At the r2SCAN level, ordered Ta₀.₅Nb₀.₅ (P4/nmm) shows a cell volume per atom of 18.0 Å^3/atom.

At the PBEsol level, Cr₂B (Fddd) ([100] axis strained uniaxially by +1.5%) shows a cell volume per atom of 9.2 Å^3/atom. Measurements on unstrained Cr2B (I4/mcm) find a volume of 9.67 Å³/atom (diffraction).

At the r²SCAN+D3(BJ) level, Ta₂WMoSe₈ (P6̄m2) ([112̄0] axis strained uniaxially by +0.8%) shows a density of states N(E) averaged over approximately EF ± 0.4 eV of 0.349 states/eV per atom, a strain-induced change in total energy of 0.655 meV/atom and a σ_uniaxial (tensile > 0) of 1.276 GPa.

At the PBEsol level, D03 Fe₃Ge (+2% (110) biaxial strain, out-of-plane dimension fixed) shows a density of states N(E) averaged over approximately EF ± 0.2 eV of 0.818 states/eV per atom, a Fermi-surface average of vF of 2.846 10⁵ m/s, a DOS spin polarization near EF of -21.33 %, a max. atomic spin moment ms of 2.545 μB and an average of the two in-plane principal stresses (tension taken as positive) of 8.884 GPa. In experiments on unstrained Fe3Ge (Pm-3m), the ordered moment is 2.2 μB (for Fe, by magnetisation measurements).

According to M08-SO, Zn4Te3S (Amm2) has a calculated band gap of 3.19 eV.

According to HSE06, NbSn₂S₅Se (P3m1) ([112̄0] axis strained uniaxially by -0.75%) has a calculated band gap of 0.00 eV.

According to PBEsol, FeCo6Ga3 (P21/m) (-3% uniaxial strain along [100]) has a density of states N(E) averaged over approximately EF ± 0.4 eV of 0.875 states/eV per atom, a DOS spin polarization near EF of -44.34 %, a max. atomic spin moment ms of 2.763 μB, a strain-induced change in total energy of 7.306 meV/atom and a σ_uniaxial (tensile > 0) of -6.391 GPa.

According to HLE17, FeCoAl4O8 (F-43m) (remark: not the ground state) has a density of states N(E) averaged over approximately EF ± 0.4 eV of 0.333 states/eV per atom, a DOS spin polarization near EF of -100 % and a max. atomic spin moment ms of 3.644 μB.

According to PBEsol, Fe₂CoAlC (P4/mmm) has a density of states N(E) averaged over approximately EF ± 0.2 eV of 0.919 states/eV per atom, a DOS spin polarization near EF of -37.27 %, a max. atomic spin moment ms of 0.880 μB, a MCA energy (positive for easy-axis anisotropy) of -0.027 meV/atom, a Ku of -0.433 MJ/m³ and an orbital magnetic moment of the most magnetic element of 0.011 μB.

According to r2SCAN, Ti₃GeO (Pm3̄m) (remark: doubtful) has a total magnetic moment per atom of 0.61 μB per atom.

According to PBE0, Cd2Hg2Se3Te (P3m1) has a calculated band gap of 0.80 eV.

At the PBEsol level, CaCoNiSn2 (I-4m2) shows a lowest zone-center optical phonon frequency (negative if imaginary) of 56.75 cm-1.

According to r2SCAN, Pd₆AuIn₂ (C2/m) has a cell volume per atom of 16.3 Å^3/atom.

According to LDA, Ce2Pt4ZnAl3 (P-4m2) (remark: doubtful: it includes the strain energy of another functional's geometry) has a ΔHf of -0.93 eV atom⁻¹.

According to PET-OMat-S (machine-learned potential), Pt5Li4 (I4/mmm) has a C44 of 76.01 GPa, a Poisson's ratio from the Hill-averaged bulk and shear moduli of 0.316, an isotropic aggregate VP of 3.724 km/s, a transverse sound velocity vt of the polycrystalline aggregate of 1.930 km/s and a Debye temperature from elastic constants of 262.3 K.

At the r2SCAN level, FeCo₃Ni₄ (Immm) ((100) biaxial strain, ε = +0.8%) shows a density of states N(E) averaged over approximately EF ± 0.2 eV of 0.797 states/eV per atom, a DOS spin polarization near EF of -65.72 %, a max. atomic spin moment ms of 2.959 μB, a strain-induced change in total energy of 0.910 meV/atom and an average of the two in-plane principal stresses (tension taken as positive) of 1.607 GPa.

According to optB88-vdW, KRb₂Ag₃BiSb (R3m) has a ΔHf of -0.33 eV atom⁻¹.

At the LDA level, GeTiO3 (Amm2) (remark: doubtful) shows an average electron effective mass of 1.16 m_e.

According to MVS, LaInGa (P6₃/mmc) (same cell size and shape as LaHgGa) has a density of states N(E) averaged over approximately EF ± 0.2 eV of 0.424 states/eV per atom.

At the WC level, K₆AsBi (P6̄m2) ((101̄0) biaxial strain, ε = -1%) shows a cell volume per atom of 39.8 Å^3/atom.

According to HSE06, β-Li₃TaO₄ (C2/c) ([001] axis strained uniaxially by -1%) has a lattice constant a of 8.501 angstrom, a cell length b of 8.549 angstrom, a c of 9.182 angstrom, a density of 5.942 g/cm³, an avg. NN distance rNN of 1.965 angstrom and a d_min(O–first shell) of 1.881 angstrom. As measured, Li3TaO4 (C2/c) has a = 8.508, b = 8.516, c = 9.338 Å (diffraction, on the paper's own axes).

At the PBEsol level, Ag₂UO₄ (Cmmm) (remark: without LO-TO splitting) shows a maximum zone-center phonon frequency (no LO-TO splitting) of 609 cm-1.

According to PBEsol, Nd₂Co₂Al (Immm) (at p = 5 GPa) (remark: doubtful: the average over energy may be far from the value at the Fermi level itself, and can even change the other way) has a density of states N(E) averaged over approximately EF ± 0.2 eV of 2.830 states/eV per atom.

At the r²SCAN+rVV10 level, W4TeS7 (R3m) shows a cell volume per atom of 19.4 Å^3/atom.

At the RPA@PBEsol level, CrN (I4/mmm) (remark: doubtful: it includes the strain energy of another functional's geometry) shows a ΔHf of -0.45 eV atom⁻¹. Measurements on CrN (Fm-3m) find a formation enthalpy of -29.8 kcal/mol, or -0.646 eV/atom (298 K).

According to HSEsol, MoIrNi (P2₁/m) (-1.5% (001) biaxial strain, out-of-plane dimension fixed) has a calculated band gap of 0.00 eV.

At the r2SCAN level, TaNiP (Pnma) shows a density of 11.74 g/cm³, an avg. NN distance rNN of 2.372 angstrom, a lattice constant a of 6.088 angstrom, a cell length b of 3.559 angstrom, a c of 7.065 angstrom and a ⟨d⟩ from the Ni site to its 12 NNs of 2.622 angstrom.

At the PBEsol level, Hf₃NbCu₄ (P4/mmm) (remark: doubtful) shows a max. atomic spin moment ms of 0.127 μB.

At the PET-OMat-S (machine-learned potential) level, VZr₂NbO₈ (Cmm2) shows a shear modulus (VRH average) of 76.38 GPa, a Young's modulus E in the Hill approximation of 201.9 GPa, a Poisson's ratio from the Hill-averaged bulk and shear moduli of 0.322, an isotropic aggregate VP of 7.571 km/s, a transverse sound velocity vt of the polycrystalline aggregate of 3.879 km/s and a Debye temperature from elastic constants of 559.1 K.

At the LDA level, ordered In₀.₅Ga₀.₅As (Fd3̄m) (remark: doubtful: it includes the strain energy of another functional's geometry) shows a ΔHf of -0.06 eV atom⁻¹.

At the MN15 level, LuSeO₃F (P1̄) shows a calculated band gap of 7.23 eV.

According to LDA, KCu₄S₃ (P4/mmm) (+2% (001) biaxial strain, out-of-plane dimension fixed) has a density of states N(E) averaged over approximately EF ± 0.2 eV of 0.521 states/eV per atom.